Simulation summary

When LaFeNi4 in P-6m2 (biaxial ε_∥ = +2.4%, (11-20) plane) is calculated with DFT (PBE), the calculated band gap is 0.00 eV.
When a sheet of ZrSnSe4 (on the lattice of ZrTiSe4) is calculated with DFT (PBE), the calculated band gap is 0.00 eV.
We ran r²SCAN+rVV10 on TaFeGe in P-62m (NSP calculation) and found that its calculated band gap is 0.00 eV.
When CoAg in R-3m (under 12 GPa) is calculated with DFT (PBEsol), the calculated band gap is 0.00 eV.
When PbSrTi2O6 in Fm-3m is calculated with DFT (PBE), the calculated band gap is 1.99 eV. Measurements on Pb0.5Sr0.5TiO3 (alloy) find an optical gap of 3.55 eV (film).
When BiInGa2O6 in R-3 (R-3 ordering, 0% unlike pairs) is calculated with HSE06@PBE, the calculated band gap is 3.97 eV.
When Sn3GeO8 in C2/m is calculated with PBE0@PBE, the calculated band gap is 3.40 eV.
When YLuSi2O7 in C2/m (biaxial ε_∥ = -1%, (100) plane) is calculated with r²SCAN+rVV10, the calculated band gap is 5.33 eV.
We ran GW (G0W0@PBE) on rutile HfO2 in P42/mnm (at 3 GPa) and found that its calculated band gap is 5.51 eV. Measurements on HfO2 (phase not stated) at ambient pressure find a band gap of 5.65 eV (300 K).
When HgIn2Te4 in Ama2 is calculated with DFT-LDA (remark: doubtful: the gap is so narrow that the bands may be crossed or inverted), the calculated band gap is 0.04 eV. Experiment gives HgIn2Te4 (defect chalcopyrite, I-4) a band gap of 0.86 eV (298 K, structure assignment uncertain).
When In5AlP4As2 in P3m1 (-3% biaxial strain parallel to (0001), zero out-of-plane strain) is calculated with DFT (PBEsol), the calculated band gap is 0.54 eV.
We ran DFT (PBEsol) on NbP in P-6m2 (-2.25% biaxial strain parallel to (10-10), zero out-of-plane strain) and found that its calculated band gap is 0.00 eV. In the lab, unstrained NbP (I41md) shows a band gap of 0 eV (a metal, no gap).